Simulation summary

formula; symmetry; experimental value; theory; remark; result
BaMnCuP2; I-4m2; -; DFT-r2SCAN; -; "max. atomic moment 3.62 μB; saturation magnetisation μ_0M_s 0.46 T; abs(P(EF)) 100 %; energy change from FM to the most stable non-FM ordering 49 meV per magnetic atom"
cubic TlMo2F7; #225; -; r2SCAN+U; -; "max. atomic moment 1.76 μB; saturation magnetisation μ_0M_s 0.00 T; energy change from FM to the most stable non-FM ordering -87 meV per magnetic atom"
Co3H; P63/mmc; -; DFT-r2SCAN; -; "max. atomic moment 2.00 μB; saturation magnetisation μ_0M_s 1.74 T; abs(P(EF)) 59 %; energy change from FM to the most stable non-FM ordering 147 meV per magnetic atom"
orthorhombic La2ZnNiO5; #46; -; r2SCAN+U; -; "max. atomic moment 1.62 μB; saturation magnetisation μ_0M_s 0.00 T; energy change from FM to the most stable non-FM ordering -111.4 meV per magnetic atom"
cubic U4CoGa12; #229; -; DFT-r2SCAN; -; "max. atomic moment 2.28 μB; saturation magnetisation μ_0M_s 0.00 T; abs(P(EF)) 0.0 %; energy change from FM to the most stable non-FM ordering -73 meV per magnetic atom"
MnCoP; P-62m; -; DFT-r2SCAN; -; "max. atomic moment 3.15 μB; abs(P(EF)) 49 %; energy change from FM to the most stable non-FM ordering 8.5 meV per magnetic atom"
CuAl2O4; Fd-3m; -; DFT-PBE; -; "max. atomic moment 0.62 μB; saturation magnetisation μ_0M_s 0.17 T; abs(P(EF)) 100 %; energy change from FM to the most stable non-FM ordering 20 meV per magnetic atom"
Fe5O8; F-43m; -; r2SCAN+U; -; "max. atomic moment 3.83 μB; saturation magnetisation μ_0M_s 1.11 T; abs(P(EF)) 100 %; energy change from FM to the most stable non-FM ordering -128 meV per magnetic atom"
LiFeO3; Fddd; -; r2SCAN+U; -; "max. atomic moment 2.65 μB; saturation magnetisation μ_0M_s 0.00 T; energy change from FM to the most stable non-FM ordering -70 meV per magnetic atom"
rhombohedral MoCo3; #166; -; DFT-r2SCAN; -; "max. atomic moment 1.27 μB; saturation magnetisation μ_0M_s 0.00 T; abs(P(EF)) 0.0 %; energy change from FM to the most stable non-FM ordering -15 meV per magnetic atom"
Pb2VF6; Fm-3m; -; DFT-r2SCAN; the magnetic order is undecided; "max. atomic moment 1.98 μB; saturation magnetisation μ_0M_s 0.00 T; abs(P(EF)) 0.0 %; energy change from FM to the most stable non-FM ordering -0.4 meV per magnetic atom"
rhombohedral Cs4Sb2Br3Cl9; #160; -; HSEsol; -; "max. atomic moment 0.19 μB; saturation magnetisation μ_0M_s 0.02 T"
monoclinic BaFe(PO4)2; #12; -; r2SCAN+U; the magnetic order is undecided; "max. atomic moment 3.77 μB; saturation magnetisation μ_0M_s 0.29 T; abs(P(EF)) 92 %; energy change from FM to the most stable non-FM ordering 2 meV per magnetic atom"
lanthanum orthoferrite (LaFeO3); -; ordered moment 4.6 μB (orthorhombic perovskite, for Fe), saturation magnetisation 0.00829 T (orthoferrite (perovskite), 298 K, weak net moment of canted antiferromagnet); DFT-PBE; -; "max. atomic moment 3.56 μB; saturation magnetisation μ_0M_s 0.00 T; energy change from FM to the most stable non-FM ordering -140 meV per magnetic atom"
tetragonal iron vanadate (FeVO4); #82; FeVO4 (P-1): ordered moment 4.51 μB (for Fe, the largest of three sites, along the ellipse's major axis, at 2 K, by neutron diffraction); PBE+U; -; "max. atomic moment 3.68 μB; saturation magnetisation μ_0M_s 0.00 T; energy change from FM to the most stable non-FM ordering -25 meV per magnetic atom"
orthorhombic cobalt sulfate (CoSO4); #62; ordered moment 3.8 μB (β, for Co, 4.2 K); r2SCAN+U+rVV10; -; "max. atomic moment 2.60 μB; saturation magnetisation μ_0M_s 0.00 T; energy change from FM to the most stable non-FM ordering -6 meV per magnetic atom"